Ba3MgNb2O9 (space group P-3m1), (01-12) surface / r2SCAN / ionisation energy 5.64 eV
YZrRh₂ (space group #225) / r2SCAN / bulk elastic modulus 142 GPa
Mn4FeCo3 (space group Immm) / r2SCAN / magnetic moment 0.00 μB per atom
CaTi₃O₇ (space group #62) / r2SCAN+U, scaled to measurement / Mn²⁺ emission energy (r2SCAN+U) 1.93 eV
Ti₇Co₃ (space group #186) / r2SCAN / minimum anti-site pair energy 0.55 eV
InV₃O₉ (space group #11) / HSE06 / heat of formation -2.06 eV per atom
Nb₅B₆ (space group #65), (101) slab / r2SCAN / surface energy γ 3.04 J m⁻²
La₂CrO₆ (space group #15) / r2SCAN / computed minimum direct band gap 2.26 eV; vs experiment: band gap = 2.39 eV (powder, diffuse reflectance absorption edge)
RbScCl₃ (space group #194) / r2SCAN+rVV10 (remark: the magnetic order is undecided) / magnetic moment 0.04 μB per atom
Sc₃GaO₆ (space group #206) / HSE06 / computed minimum direct band gap 4.43 eV / volumetric mass density 4.39 g/cc / ΔE vs. competing phases 49 meV atom⁻¹
Ta₃NbV₄O₂₀ (space group #6) / HSE06 / computed band gap 3.47 eV
ZrSnO₄ (space group #65), gap: HSE06, wavelength: 589, thickness: 500 / r2SCAN with independent particles and HSE06's gap / spread in the absorption edge across light polarizations 1.03 eV / α at λ = 589 nm 0.00 per μm / theoretical maximum solar cell efficiency for a film 500 nm thick 0.0 % / independent-particle electronic dielectric constant 3.97 / Abbe number (νd) 38.2
beta-GaS (space group P63/mmc) / r2SCAN+rVV10 / bulk elastic modulus 35 GPa; vs experiment: bulk modulus = 37 GPa
Tl₂HgSnTe₄ (space group #121), neutral vacancy on the Sn sublattice / r2SCAN+rVV10 / net magnetic moment of the vacancy supercell relative to the pristine supercell 0.00 μ_B
Hf₃Te₂ (space group #139) / r2SCAN+rVV10 / average volume per atom 24.8 A^3/atom
PbPtTe (space group #198) / r2SCAN / magnetic moment 0.00 μB per atom
Ta₃Ga₂N (space group #213), neutral vacancy on the N sublattice / r2SCAN / net magnetic moment of the vacancy supercell relative to the pristine supercell 0.00 μ_B
Ra₃Nb₄O₁₃ (space group #15) / r2SCAN / volumetric mass density 5.17 g/cc / ΔE vs. competing phases 130 meV atom⁻¹ / cohesive energy (E_coh) 6.32 eV per atom
MgBe2S3 (space group Cc), Li on Be's site / the study of a defect (r2SCAN, against HSE06's band edges, with one trapped carrier's self-interaction removed) / dopant defect formation energy with EF at the centre of the gap -0.02 eV
CaMg₃Ag₂ (space group #191) / r2SCAN / volumetric mass density 3.98 g/cc / ΔE vs. competing phases 34 meV atom⁻¹ / cohesive energy (E_coh) 2.34 eV per atom / density of states at the Fermi energy 0.41 per eV per atom
TiMoN₂ (space group #62) / r2SCAN / elongation of the equilibrium crystal habit 1.08 / degree of flatness of the equilibrium particle shape 1.08 / percentage of total facet area from the dominant form in the equilibrium morphology 31 % / average surface energy of the equilibrium crystal shape 1.807 J m⁻² / E_f of a 5 nm nanoparticle -0.959 eV per atom / particle sphericity from the Wulff construction 0.95
Zr₂WSi₂ (space group #127) / r2SCAN / bulk elastic modulus 181 GPa
ZnGaGeAs₃ (space group #17), (100) slab / r2SCAN / surface energy γ 0.86 J m⁻²
α-strontium metasilicate / r2SCAN / heat of formation -3.27 eV per atom; vs experiment: formation enthalpy = -371.2 kcal/mol (single crystal, 298 K)
CdGa₂SnAs₄ (space group #121) / HSE06+D3 / computed minimum direct band gap 0.80 eV / computed electronic band gap Eg with SOC included 0.68 eV / volumetric mass density 5.68 g/cc / ΔE vs. competing phases 23 meV atom⁻¹
hexagonal InGaO3 (space group P63/mmc), (10-12) surface / r2SCAN+rVV10 / surface energy γ 1.65 J m⁻²
chalcopyrite AgAlS2 (space group I-42d), (110) surface / the study of adsorption in HSE06+D4 (starting from r2SCAN's structures) / ΔE_ads of H (HSE06-D4) 0.86 eV
GdCoGa₂ (space group #63), (010) slab / r2SCAN / ΔE_F* (r2SCAN) -2.523 eV
BeAl2SiN4 (space group Pmn21), no spin / r2SCAN+rVV10 / volumetric mass density 3.27 g/cc / cohesive energy (E_coh) 5.96 eV per atom
Sc₅GaS₄ (space group #87) / r2SCAN / heat of formation -1.83 eV per atom
zinc tantalate (ZnTa₂O₆) (space group #60) / HSE06 / computed minimum direct band gap 5.57 eV; vs experiment: band gap = 4.36 eV
LaB3O6 (space group C2/c) / r2SCAN+rVV10 / volumetric mass density 4.25 g/cc / cohesive energy (E_coh) 7.04 eV per atom; vs experiment: density = 4.2 g/cm³ (single crystal, X-ray density, X-ray diffraction)